First-principles data

- (10-10)-oriented alpha-NiS surface, 8.8 Å slab: PET-OMat-S (machine-learned potential) surface energy 0.4 J/m2
- Pt2SSe2Te in P3m1, Br replacing S, 1 of 4 replaced: r2SCAN+rVV10 density of states N(E) averaged over approximately E_F ± 0.4 eV 0.294 states/eV per atom
- CdCl2 in R-3m, freestanding sheet, layer number N = 1: WC ionisation energy 8.0 eV
- (010)-oriented HfSnO4 surface in P2_1/m, 6.9 Å slab: RPBE (remark: doubtful: it includes the strain energy of another functional's geometry) surface energy 1.0 J/m2
- cotunnite-type ThO2, neutral vacancy on the Th sublattice, simulation box of 24 atoms: HSE06 calculated max. energy gap near E_F 2.958 eV, net μ_spin per cell 4 μ_B, max. atomic spin moment m_s 0.744 μ_B [measured: undoped ThO2 (Fm-3m): band gap 5.75 eV]
- Bi2O2S in I4/mmm, N replacing O, 1 of 10 replaced: PBEsol calculated max. energy gap near E_F 0.871 eV, calculated energy gap between occupied and unoccupied states 0.000 eV
- ScAlO3 in R3, Zr replacing Sc (site 2 of 2), 1 of 8 replaced: PBEsol (remark: doubtful) c-axis length 13.54 Å, average bond length at the dopant site (6 nearest neighbors) 2.149 Å, volume change per atom 0.946 %
- VOCl in Pmmn: rev-vdW-DF2 density of states N(E) averaged over approximately E_F ± 0.2 eV 0.785 states/eV per atom, spin polarisation near the Fermi level 100 %, max. atomic spin moment m_s 1.869 μ_B [measured: ordered moment 1.48 μB (orthorhombic, for V, 4 K)]
- Hf2ZrS6 in P-31m, sheet, 1 layer: HSE06@PBE ionisation energy 6.9 eV
- CdZnSSe in Cm, neutral Cd interstitial, 36-atom cell, from the pure elements: PBE defect formation enthalpy ΔH_f 2.3 eV
- SiCO4 in Cc, (010) surface, 3.9 Å film: MACE-MPA-0 (machine-learned potential) surface energy 0.5 J/m2
- TiW2HfSi4 in Pmm2, neutral Ti antisite on the Hf site, simulation box of 32 atoms: revPBE density of states N(E) averaged over approximately E_F ± 0.4 eV 0.486 states/eV per atom
- ordered Si0.5Ge0.5 in P2_1/m, neutral Ge self-interstitial, in-plane biaxial strain of +2%, (001) orientation (pseudocubic {110}), 64-atom simulation cell: PBEsol maximum host-atom displacement Δr_max 0.191 Å
- ordered Sn0.25Si0.75 in P3m1: MACE-MPA-0 (machine-learned potential) volume per atom 24 Å^3/atom
- TiSnSe4 in C2/m, freestanding sheet, layer count 2: PBEsol calculated E_g 0.0 eV
- BaSiN2 in Cmce: PBE (remark: doubtful: it includes the strain energy of another functional's geometry) E_form -1.2 eV atom⁻¹
- Al4P2AsSb in Cm: PBE+D4 calculated E_g^dir 0.973 eV
- epsilon-InSe in P-6m2, I substituting for Se (site 2 of 2), 1 in 16: PET-OMat-S+D3(BJ) (machine-learned potential) substitution energy 0.4 eV
- NbW2MoS8 in P3m1: PBE+rVV10L (remark: doubtful) density of states N(E) averaged over approximately E_F ± 0.4 eV 0.187 states/eV per atom
- BiIn2SbTe6 in Cm, freestanding sheet, layer number N = 1: rev-vdW-DF2 (remark: doubtful: it includes the strain energy of another functional's geometry) E_form -0.1 eV atom⁻¹
- Zn3CdTe2Se2 in Cmm2, Sb replacing Cd, 1 of 4 replaced: PBEsol calculated max. energy gap near E_F 0.984 eV, calculated energy gap between occupied and unoccupied states 0.000 eV
- Mo4FeCoB4 in P4/m: SCAN total magnetic moment per atom 0.3 μB per atom
- (001)-oriented RuNiGeSi surface in P2_1, 14.1 Å slab: PBE (remark: doubtful: it includes the strain energy of another functional's geometry) surface energy 1.5 J/m2
- TiSi in Cmmm, (010) surface, 4.1 Å film: LDA surface energy 1.4 J/m2
- HfCl4 in P2/c: LDA E_form -2.2 eV atom⁻¹ [measured: formation enthalpy -991.9 kJ/mol (298 K)]
- TlBS3 in P21/c, Si substituting for Tl, 12.5% Si: r2SCAN net μ_spin per cell 1.001 μ_B, max. atomic spin moment m_s 0.187 μ_B
- purple plague (AuAl2) in Fm-3m, Zn substituting for Au, 1 in 16: r2SCAN (remark: doubtful) substitution energy 1.3 eV
- In4Al3GaS4Se4 in Pm: MACE-MPA-0+D3(BJ) (machine-learned potential) bulk modulus B_0 30 GPa
- (010)-oriented IrPtGeSi surface in Pmc2_1, 18.2 Å slab: PBE work function Φ 4.9 eV
- TaTiRu2 in Pmma, (100) surface, 6.6 Å film: LDA work function Φ 4.9 eV
- (11-20)-oriented ordered Mg0.5Zn0.5O surface in R-3m, 7.5 Å slab: HSE06@PBE calculated E_g^dir 2.623 eV [measured: Mg0.5Zn0.5O (alloy, P63mc): band gap 4.5 eV (film)]
- (11-20)-oriented Hg3SeTe2 surface in P3m1, 9.1 Å slab: HSE06 ionisation energy 5.5 eV